According to PBEsol, a sheet of ReMoS4 (-0.8% uniaxial strain in its plane, at right angles to a shortest lattice vector) has a cell parameter a of 3.087 Å, a lattice parameter b of 5.412 Å, a nearest-neighbor distance averaged over all atoms of 2.377 Å, a vertical distance between the top and bottom atoms of 3.306 Å, a shortest center-to-vertex distance in the Mo coordination polyhedron of 2.394 Å and a maximum distance from Mo to its first-shell neighbors of 2.432 Å.
According to PBEsol, Mn3Cu3CdAl5 (P4mm) has an average volume per atom of 13.2 Å³ per atom.
According to PBE0@PBE, tetragonal Sn2LaKO6 (No. 123) has a theoretical minimum vertical band gap of 4.394 eV.
According to PBE, trigonal ordered Ga0.5Al0.5N (No. 156) has a minimum optical phonon frequency ω_min at the Γ point (imaginary modes negative) of 182.7 cm⁻¹, a one-third of the trace of the high-frequency dielectric tensor of 5.158, a direction-averaged n(0) of 2.271 and an optical anisotropy Δn (ne − no) of 0.037. As measured, Ga0.5Al0.5N (alloy, P63mc) has an electronic permittivity of 4.4 (film, in the basal plane, infrared ellipsometry).